Simulation summary

Q: What does PBEsol give for rhombohedral ordered Ge1.5Sn1.5C in R3m, #160 (remark: without LO-TO splitting)?
A: The ω_max(Γ) is 728 cm⁻¹.

Task: estimate the HSE06 result for MgAgAs-type ErPdSb (remark: without LO-TO splitting).
Answer: ω_max(Γ) 150 cm⁻¹

Task: estimate the PBEsol result for rhombohedral CsWBr6 (cesium hexabromotungstate(V)) in R-3m, #166 ((0001) in-plane biaxial strain of +3%) (remark: without LO-TO splitting).
Answer: ω_max(Γ) 227 cm⁻¹

Task: estimate the PBEsol result for In2Ge2O7 in C2/m (on the lattice of Y2Ge2O7) (remark: without LO-TO splitting).
Answer: ω_max(Γ) 920 cm⁻¹

Task: estimate the PET-OMAD-S (machine-learned potential) result for Mg3Hg3Se5Te in P3m1 (remark: without LO-TO splitting).
Answer: ω_max(Γ) 286 cm⁻¹

In experiments on SrCuO2 (Cmcm), the highest zone-centre phonon is 580 cm⁻¹ (single crystal, polarized far-infrared reflectivity fit).
Q: What does BLYP give for tetragonal SrCuO2 (remark: without LO-TO splitting)?
A: The ω_max(Γ) is 456 cm⁻¹.

Task: estimate the r²SCAN result for cubic TaCo2Ga in Fm-3m, #225 (remark: without LO-TO splitting).
Answer: ω_max(Γ) 234 cm⁻¹

Task: estimate the PBEsol result for Ti2TaSb in P4/mmm (remark: without LO-TO splitting).
Answer: ω_max(Γ) 256 cm⁻¹

Task: estimate the r²SCAN result for trigonal In3N2P in P3m1, #156 (uniaxial [11-20] strain of +3%) (remark: without LO-TO splitting).
Answer: ω_max(Γ) 546 cm⁻¹

Task: estimate the PET-OMat-S+D3(BJ) (machine-learned potential) result for Bi2SSeTe in P21/m (remark: without LO-TO splitting).
Answer: ω_max(Γ) 228 cm⁻¹

Q: What does PBEsol give for orthorhombic AlB4N5 in Imm2, #44 (P = 12 GPa) (remark: without LO-TO splitting)?
A: The ω_max(Γ) is 1176 cm⁻¹.

Task: estimate the PBEsol result for cubic Mn2CoGe in F-43m, #216 (+1.5% [110]/[001] shear strain) (remark: doubtful; without LO-TO splitting).
Answer: ω_max(Γ) 274 cm⁻¹